First-principles data

Zr2Ir (I4/mcm) / LDA / computed band gap: 0.0 eV [experiment: band gap 0 eV (a metal, no gap)]
trigonal HfPb3Se9Zr2 (P3m1) / GGA-PBEsol / computed band gap: 0.0 eV
Ga2Al2P3As (Pm) / rSCAN / computed band gap: 1.6 eV
tetragonal Cs2I6Pd (I4/mmm), biaxially strained by -0.5% in the (001) plane / HSE06@PBE / computed band gap: 0.8 eV
tetragonal CsF2K (P4/mmm) / LDA / computed band gap: 4.9 eV
InSb3Se2Te4, free-standing 2D crystal, uniaxial strain of +1.5% in the sheet plane, transverse to the shortest primitive vector / GGA-PBE / computed band gap: 0.5 eV
MoS6W2, free-standing 2D crystal, uniaxial strain of +0.8% in the sheet plane, transverse to the shortest primitive vector / GGA-PBE / computed band gap: 1.6 eV
orthorhombic B4CoFe3 (Imm2), -0.5% strain applied along the [100] axis / GGA-PBE / computed band gap: 0.0 eV
orthorhombic BNi3 (Pnma), +1.2% strain applied along the [010] axis / GGA-PBEsol / computed band gap: 0.0 eV [experiment: unstrained BNi3 (Pnma): band gap 0 eV (a metal, no gap)]
trigonal Ga4N3P (P3m1) / PBE+D3 / computed band gap: 0.0 eV
cubic BrCs4I3 (Im-3m), at 6 gigapascals / HSE06 / computed band gap: 4.5 eV
monoclinic O3S3Sc4 (P2/m), at 8 gigapascals / r²SCAN / computed band gap: 0.2 eV
hexagonal Pt2Si (P63/mmc), at 20 gigapascals / WC / computed band gap: 0.0 eV
ScLaAl2O6 (P-3m1) / HSE06 / computed band gap: 5.1 eV
tetragonal Se4TiZr (P-4m2) / WC / computed band gap: 0.0 eV
tetragonal Ba2HfO6Re (P4/mmm), shear strain of +2.25% between the [110] and [001] directions / SCAN / computed band gap: 0.0 eV
Ga3PAs2 (Pmm2) / HSE06@PBE / computed band gap: 1.7 eV
rhombohedral B4Fe3LaO12 (R32), +1.5% (0001) biaxial strain, out-of-plane dimension fixed / HSE06 (remark: not the ground state) / computed band gap: 3.3 eV
rutile O2Sn (P42/mnm), -1% strain applied along the [001] axis / PBE0@PBE / computed band gap: 3.5 eV [experiment: O2Sn (P42/mnm): band gap 3.5 eV (n-type electrode)]
orthorhombic CO4Si (Cmmm) / GW (G0W0 from PBE) / computed band gap: 3.4 eV
monoclinic AlAs4Ga2In (Cm) / GGA-PBEsol / computed band gap: 0.2 eV
ZrGeO4 (I-4m2), +1.5% biaxial strain in the (110) plane / HSEsol / computed band gap: 4.8 eV
trigonal Mo2SeTe3 (P3m1), biaxially strained by -1.5% in the (0001) plane / revTPSS / computed band gap: 0.5 eV
CuZr (Pm-3m) / LAK / computed band gap: 0.0 eV
trigonal BiCaMg2P (P3m1), biaxially strained by +2.4% in the (11-20) plane / LAK / computed band gap: 0.7 eV
Hf3ZrO8 (Amm2) / GW (G0W0 from PBEsol) / computed band gap: 6.0 eV
orthorhombic CaO2SeTi (Amm2), at 10 gigapascals / WC / computed band gap: 1.4 eV
InGaO3 (R3c) / HSE06@PBE / computed band gap: 3.3 eV [experiment: InGaO3 (β-Ga2O3 type, C2/m): band gap 3.3 eV (approximate)]
rhombohedral CdF6Pt (R-3), at the lattice parameters of ZnPtF6 / HSEsol / computed band gap: 4.4 eV
trigonal Ga8S3Se5 (P3m1), +1% (0001) biaxial strain, out-of-plane dimension fixed / r2SCAN+D3(BJ)-ATM / computed band gap: 1.4 eV
rhombohedral BF2NaO3Zn2 (R-3c), at 5 gigapascals / LAK / computed band gap: 3.6 eV
Te2W, free-standing 2D crystal / GGA-PBE / computed band gap: 1.2 eV